Compound	Symmetry	Method	Volume [A^3/atom]	lab value
delta-Y2S3	-	SCAN	23.9	volume 23.57 Å³/atom (293 K, diffraction)
copper indium telluride (CuInTe2)	I-42d	r2SCAN+D3	29.8	volume 29.33 Å³/atom (diffraction)
hexagonal MnPtGa	P63/mmc	rev-vdW-DF2	14.8	volume 15.08 Å³/atom (diffraction)
α-ZrW2O8	-	BLYP	18.6	volume 17.44 Å³/atom (diffraction)
beryl (Be3Al2Si6O18)	-	vdW-DF-cx	11.9	volume 11.63 Å³/atom (diffraction)
aluminum tungsten oxide (Al2W3O12)	Pbcn	PBE+U	16.1	-
half-Heusler ZrCoSb	-	r2SCAN+rVV10	18.4	-
dwornikite (NiSO4·H2O)	-	vdW-DF-cx	9.4	volume 9.50 Å³/atom (diffraction)
orthorhombic PtSi	Pnma	SCAN	14.8	volume 14.95 Å³/atom (diffraction)
CdCl2-type NiI2	-	HSE06+D3	28.2	-
antifluorite Na2Se	Fm-3m	revTPSS	26.7	volume 26.31 Å³/atom (diffraction)
1T-TiS2	-	rVV10	19.5	volume 19.14 Å³/atom (diffraction)
half-Heusler MnPtSn	-	AM05	19.1	volume 20.48 Å³/atom (diffraction)
NaCeP2Se6	P2_1/c	LDA	23.6	volume 25.52 Å³/atom (293 K, diffraction)
cerium ruthenium silicide (CeRu2Si2)	I4/mmm	PBEsol	16.6	volume 17.15 Å³/atom (diffraction)
orthorhombic CaGeO3 perovskite	-	B3LYP	10.6	volume 10.32 Å³/atom (diffraction)
A7 Sb	-	AM05	30.1	volume 30.14 Å³/atom (diffraction)
K2SO4	Pnma	r2SCAN	15.3	volume 15.50 Å³/atom (diffraction)
BaSO4	Pnma	PET-OMat (a learned potential that was trained on PBE), at its own relaxed structure and not DFT's	15.2	volume 14.44 Å³/atom (293 K, diffraction)
strontium cadmium antimonide (SrCd2Sb2)	P-3m1	PBE	31.4	volume 30.04 Å³/atom (diffraction)
CuHg(SeO3)2	P2_1/c	r2SCAN	14.8	volume 14.51 Å³/atom (293 K, diffraction)
sodium aluminum fluoride (Na5Al3F14)	P4/mnc	revPBE	13.0	volume 11.63 Å³/atom (diffraction)
Ba3P3O10Cl	Pca2_1	vdW-DF-cx	16.4	volume 16.64 Å³/atom (293 K, diffraction)
SbTeI	C2/m	r2SCAN	37.8	volume 34.63 Å³/atom (diffraction)